Calculated properties

We ran GGA-PBEsol on orthorhombic calcium magnesium carbide CaMgC$_{4}$ [Cmmm, #65] (remark: doubtful: the cell and its end members may not have kept one structure) and found that its energy of mixing from MgC2 and CaC2 in the P42/mnm structure is 7.334 meV/atom. We ran r²SCAN on trigonal beryllium cadmium telluride BeCd$_{2}$Te$_{3}$ [P3m1, #156] and found that its volume is 31.0 Å³ per atom. When orthorhombic magnesium zinc oxide Mg$_{3}$ZnO$_{4}$ [Cmmm, #65] is calculated with GGA-PBEsol (remark: without LO-TO splitting), the highest zone-center phonon is 557 cm⁻¹. When cubic MgScCuSn intermetallic [F$\bar{4}$3m, #216] (same cell size and shape as MgScPdSn) is calculated with r²SCAN (remark: doubtful), the density of states within about 0.2 eV of the Fermi level is 0.373 states/eV per atom and the mean Fermi velocity is 4.832 10⁵ m/s. We ran HSE12s on orthorhombic Si$_{6}$Sn$_{2}$CGe$_{3}$ [Fmm2, #42] and found that its hole mass (harmonic mean over directions) is 0.285 m_e, its shear modulus (Hill average) is 50.25 GPa, its Young's modulus (Hill average) is 125.2 GPa, its highest zone-centre vibration of the computed cell is 693.5 cm⁻¹, its energy of mixing from Si2CGe and Si2SnGe in the Fmm2 structure is 42.13 meV/atom and its Poisson's ratio (Hill average) is 0.245. When KBO2 (hexagonal, R-3c) is measured, the refractive index is 1.45 (at 589 nm, along c). When tetragonal potassium metaborate (KBO$_{2}$) [I$\bar{4}$2d, #122] is calculated with r2SCAN+D3(BJ)-ATM, the mean electronic relative permittivity is 2.930, the long-wavelength refractive index (mean over directions) is 1.712 and the birefringence (extraordinary less ordinary index) is -0.006. We ran optB88-vdW on Mg2Cd3S3Se2 [R3m] (-1.5% biaxial strain in the (0001) plane) and found that its energy relative to the unstrained cell is 3.337 meV/atom and its mean in-plane stress, positive in tension is -1.351 GPa. When β-cobalt pyroarsenate [C2/m, #12] is calculated with HISS, the electron effective mass is 0.38 electron masses. When Cd3HgTe4 [R3m] (+1.5% uniaxial strain along [1-100]) is calculated with GGA-PBEsol, the energy relative to the unstrained cell is 0.966 meV/atom and the uniaxial stress, positive in tension is 0.610 GPa. We ran rVV10 on orthorhombic niobium rhenium molybdenum selenide NbReMo$_{2}$Se$_{8}$ [Pmm2, #25] (biaxial ε$_{∥}$ = +3%, (010) plane) and found that its lowest optical phonon at the zone centre (negative if imaginary) is 21.18 cm⁻¹. We ran r²SCAN on tetragonal cadmium hafnium antimonide CdHfSb [P4/nmm, #129] (same cell size and shape as ZnHfSb) and found that its lowest optical phonon at the zone centre (negative if imaginary) is 78.30 cm⁻¹. In the lab, unstrained TaV2 (Fd-3m) shows a volume of 15.29 Å³/atom (diffraction). When C15 Laves phase TaV$_{2}$ (-3% [110] uniaxial strain) is calculated with PET-OMat-S (machine-learned potential), the volume is 15.0 Å³ per atom. When cubic HfAu$_{2}$Zn intermetallic [Fm$\bar{3}$m, #225] is calculated with rVV10, the formation energy is -0.42 eV per atom. We ran HSE on orthorhombic CaCrOSe [Pmn2$_{1}$, #31] (remark: doubtful: it relaxed to a cell whose proportions differ from the given one's by over 8%) and found that its formation energy is -1.81 eV per atom. We ran HISS on trigonal InAl$_{2}$BAs$_{4}$ [P3m1, #156] and found that its theoretical smallest direct gap is 0.327 eV. When tetragonal NbSiC [P4/nmm, #129] is calculated with GGA-PBEsol, the lowest optical phonon at the zone centre (negative if imaginary) is 112.9 cm⁻¹. We ran SOGGA on trigonal TiTaMoRu$_{3}$ intermetallic [P3m1, #156] and found that its theoretical band gap is 0.00 eV. When orthorhombic K$_{2}$CaH$_{3}$F [Immm, #71] (biaxial ε$_{∥}$ = -0.5%, (001) plane) is calculated with r²SCAN, the theoretical band gap is 3.77 eV. We ran optB88-vdW on TiV2TaC4 [R3m] (remark: doubtful: it includes the strain energy of another functional's geometry) and found that its formation energy is -0.73 eV per atom. We ran GGA-PBEsol on triclinic barium bromide BaBr$_{3}$ [P$\bar{1}$, #2] and found that its lowest optical phonon at the zone centre (negative if imaginary) is 42.26 cm⁻¹, its mean electronic relative permittivity is 3.979 and its long-wavelength refractive index (mean over directions) is 1.995. We ran r²SCAN on Ag2HgGeS2Te2 [Fmm2] (remark: without LO-TO splitting) and found that its highest zone-center phonon is 340 cm⁻¹. When orthorhombic antimony trifluoride (SbF$_{3}$) [Cmcm, #63] is calculated with rSCAN, the theoretical smallest direct gap is 4.297 eV. We ran PBEsol+D3 on CsRbKSb [F-43m] and found that its electron effective mass is 0.14 electron masses. When HfRuRhGa [F-43m] is calculated with r²SCAN, the density of states within about 0.2 eV of the Fermi level is 0.089 states/eV per atom.